{"compound": "KFeSe2", "space_group": "C2/c", "system": "+1.5% equibiaxial strain in (001), other strain components zero", "method": "GGA-PBEsol", "harmonic mean of the directional hole effective masses [mₑ]": 0.964, "largest on-site spin moment [Bohr magnetons]": 2.726, "strain energy E_s [meV atom⁻¹]": 1.373, "average of the two in-plane principal stresses (tension taken as positive) [GPa]": 0.616, "experimental value": "unstrained KFeSe2 (C2/c): ordered moment = 3 μB (powder, for Fe, neutron diffraction)"}